Zn2TiGeN4 (space group I-4)
functional: hybrid DFT (HSE06)
K_HSE06: 178 GPa
G_HSE06: 80 GPa
elastic modulus E at the HSE06 level: 209 GPa

BiIrSe (space group No. 29)
functional: hybrid DFT (HSE06)
K_HSE06: 137 GPa
G_HSE06: 83 GPa
elastic modulus E at the HSE06 level: 208 GPa

CaLu4N4O (space group No. 139)
functional: hybrid DFT (HSE06)
K_HSE06: 166 GPa
G_HSE06: 133 GPa
elastic modulus E at the HSE06 level: 316 GPa

spinel Mg2O4Si
functional: hybrid DFT (HSE06)
K_HSE06: 191 GPa
G_HSE06: 126 GPa
elastic modulus E at the HSE06 level: 311 GPa
experiment: bulk modulus 184 GPa (γ (γ-spinel), adiabatic), shear modulus 119 GPa (γ, ringwoodite, spinel, single crystal, 298 K); Mg2O4Si (orthorhombic, Pnma): Young's modulus 201 GPa (polycrystal, 293 K, isotropic average from single-crystal data)

Ba2IrN2Rh (space group No. 164)
functional: hybrid DFT (HSE06)
K_HSE06: 68 GPa
G_HSE06: 28 GPa
elastic modulus E at the HSE06 level: 74 GPa

AlKNi2O6 (space group No. 148)
functional: hybrid DFT (HSE06)
K_HSE06: 77 GPa
G_HSE06: 42 GPa
elastic modulus E at the HSE06 level: 106 GPa

BeNNa (space group No. 64)
functional: hybrid DFT (HSE06)
K_HSE06: 80 GPa
G_HSE06: 36 GPa
elastic modulus E at the HSE06 level: 94 GPa

CaO6V2 (space group No. 12)
functional: hybrid DFT (HSE06)
K_HSE06: 40 GPa
G_HSE06: 27 GPa
elastic modulus E at the HSE06 level: 66 GPa
experiment: bulk modulus 49.1 GPa (powder, high-pressure synchrotron X-ray diffraction)

C2MgN4Zn (space group No. 166)
functional: hybrid DFT (HSE06)
K_HSE06: 111 GPa
G_HSE06: 32 GPa
elastic modulus E at the HSE06 level: 88 GPa

HgPrTe3Tl (space group No. 160)
functional: hybrid DFT (HSE06)
K_HSE06: 31 GPa
G_HSE06: 14 GPa
elastic modulus E at the HSE06 level: 36 GPa

CaS2Sr (space group No. 166)
functional: hybrid DFT (HSE06)
K_HSE06: 55 GPa
G_HSE06: 37 GPa
elastic modulus E at the HSE06 level: 92 GPa